Computed values

monoclinic ordered Ta0.25Nb0.75N [C2/m, #12]; MACE-MPA-0 (machine-learned potential); volume 11 Å^3/atom
tetragonal Al3 Cu1 Pd3 Pt1 [P4mm, #99]; DFT-r2SCAN; N(E) within ~0.2 eV of EF 0.310 states/eV per atom
tetragonal Ni2 Ru3 [P4/mmm, #123]; SevenNet-0 (machine-learned potential); lowest optical phonon frequency at Γ (imaginary shown as negative) -39.76 cm⁻¹
Pt2HfSi [P21/m]; r2SCAN+rVV10; N(E) within ~0.2 eV of EF 0.399 states/eV per atom
SiSn [P63mc]; DFT-PBE (remark: doubtful: the gap is so narrow that the bands may be crossed or inverted); theoretical direct gap Eg,dir 0.124 eV
fluorite CdF2 [Fm-3m, #225]; DFT-PBEsol; isotropic shear modulus μ (Hill approximation) 30.77 GPa; aggregate Young's modulus Y (VRH) 84.45 GPa; single-crystal elastic constant C11 184.8 GPa; single-crystal elastic constant C12 72.78 GPa; single-crystal elastic constant C44 20.13 GPa; vs observed: shear modulus 33 GPa, C11 184 GPa (fluorite, single crystal, 295 K), C12 68 GPa (fluorite, single crystal, 300 K, ultrasonic), C44 21.75 GPa
rhombohedral ordered Sn0.2Si0.8C [R3m, #160], -1.2% isotropic strain within the (10-10) plane; DFT (LDA); volume 11 Å^3/atom
tetragonal ordered Sn0.5Ge0.25Si0.25 [P-4m2, #115], under uniaxial strain of +1% in the [110] direction, other dimensions fixed; PBE0; theoretical bandgap energy 1.1 eV
zircon-type ScPO4 [I4_1/amd, #141], [110] axis strained uniaxially by -0.75%; DFT-PBEsol; lattice parameter a 6.575 angstrom; c lattice constant 5.793 angstrom; theoretical density 3.712 g/cm³; nearest-neighbor distance averaged over all atoms 1.645 angstrom; minimum first-shell distance around O 1.545 angstrom; longest O–neighbour distance in the first coordination sphere 1.545 angstrom; vs observed: unstrained ScPO4 (I41/amd): a = 6.574, c = 5.791 Å (diffraction); unstrained ScPO4 (pretulite, I41/amd): density 3.71 g/cm³ (calculated from X-ray cell)
cubic O6 Pb2 Ru1 Zr1 [Fm-3m, #225]; DFT-PBEsol; N(E) within ~0.2 eV of EF 0.302 states/eV per atom; spin polarisation in the vicinity of the Fermi level -78.42 %; largest atomic spin magnetic moment 1.030 μB
Cu3AsSe3S [R3m]; PET-OMat-S (machine-learned potential); isotropic shear modulus μ (Hill approximation) 19.15 GPa; aggregate Young's modulus Y (VRH) 47.41 GPa; single-crystal elastic constant C11 76.70 GPa; single-crystal elastic constant C12 40.08 GPa; single-crystal elastic constant C13 9.97 GPa; single-crystal elastic constant C33 34.22 GPa
LaYH6O6 [P-6], -1.2% biaxial strain in the (0001) plane; DFT-r2SCAN; electron band mass 0.59 m0
W3MoO12 [I4mm], +1.6% uniaxial strain along [001], other dimensions held; DFT-r2SCAN; nearest-neighbor distance averaged over all atoms 1.819 angstrom; minimum first-shell distance around Mo 1.717 angstrom; longest Mo–neighbour distance in the first coordination sphere 1.898 angstrom
monoclinic ordered GaP0.625As0.375 [Pm, #6]; DFT-PBE; volume 22 Å^3/atom
HfMo2N3 [P-6m2]; DFT-PBE; N(E) within ~0.4 eV of EF 0.415 states/eV per atom
tetragonal Cu1 Ga1 N2 Rb1 [P-4m2, #115]; DFT (LDA); lattice parameter a 3.656 angstrom; c lattice constant 6.166 angstrom; theoretical density 4.973 g/cm³; nearest-neighbor distance averaged over all atoms 2.180 angstrom; minimum first-shell distance around Ga 1.992 angstrom; longest Ga–neighbour distance in the first coordination sphere 1.992 angstrom
rocksalt TiN [Fm-3m, #225]; BLYP; heat of formation -1.7 eV/atom; vs observed: formation enthalpy -338 kJ/mol (rock-salt (B1), 293 K)
monoclinic Al1 As6 In6 P1 [Cm, #8]; SevenNet-0+D3(BJ) (machine-learned potential) (remark: without LO-TO splitting); ω_max(Γ) 341 cm⁻¹
trigonal O4 Si1 Ti1 [P-3m1, #164]; DFT-r2SCAN; heat of formation -3.1 eV/atom
tetragonal Mo1 O6 Re1 [P4/mmm, #123], [100] axis strained uniaxially by -2%; DFT-r2SCAN; volume 13 Å^3/atom
monoclinic ordered Sn0.25Ge0.75Se0.75Te0.25 [Pm, #6], -3% isotropic strain within the (001) plane; rev-vdW-DF2; lattice parameter a 4.507 angstrom; b-axis length 3.879 angstrom; c lattice constant 11.39 angstrom; theoretical density 5.846 g/cm³; nearest-neighbor distance averaged over all atoms 2.661 angstrom; minimum first-shell distance around Se 2.581 angstrom
trigonal C1 Cr1 N1 W1 [P3m1, #156]; DFT-PBE (remark: doubtful: it includes the strain energy of another functional's geometry); heat of formation -0.3 eV/atom
Co1 Fe1 O4, nanosheet, biaxial in-plane strain ε = +3%; PBE+U (remark: doubtful); E_vac − EF 7.0 eV
Sc5Y2N7 [C2/m]; DFT-PBEsol; heat of formation -2.0 eV/atom
Cl2 Ni1 O8, nanosheet, biaxial in-plane strain ε = +0.5%; DFT-PBEsol; largest atomic spin magnetic moment 1.605 μB; energy relative to the unstrained structure -0.106 meV per atom; mean in-plane 2D stress (positive = tensile) 0.254 N/m
ZrSiO4 [F-43m]; DFT (LDA); theoretical bandgap energy 4.9 eV; vs observed: ZrSiO4 (amorphous): band gap 6.0 eV
2H delafossite CuInO2; DFT-PBEsol; lattice parameter a 3.309 angstrom; c lattice constant 11.51 angstrom; theoretical density 6.404 g/cm³; nearest-neighbor distance averaged over all atoms 1.910 angstrom
TiTaNbAl9 [Fmm2]; MACE-MPA-0 (machine-learned potential); lowest optical phonon frequency at Γ (imaginary shown as negative) 102.5 cm⁻¹
tetragonal Ge4 Ni3 Pt1 [P4/mmm, #123], P = 15 GPa; PET-OMat-S (machine-learned potential); volume 13 Å^3/atom
monoclinic Ge2 Sb2 Te5 [Cm, #8], [001] axis strained uniaxially by -1.2%; DFT-PBEsol; volume 30 Å^3/atom
rhombohedral Ir1 Mo3 O8 [R-3, #148], -2.4% biaxial strain parallel to (0001), zero out-of-plane strain; DFT-PBE; magnetization M 0.4 μB/atom
orthorhombic Si1 V1 [Amm2, #38], under uniaxial strain of +1% in the [001] direction, other dimensions fixed; DFT-PBE; nearest-neighbor distance averaged over all atoms 2.536 angstrom; minimum first-shell distance around Si 2.536 angstrom; longest Si–neighbour distance in the first coordination sphere 2.989 angstrom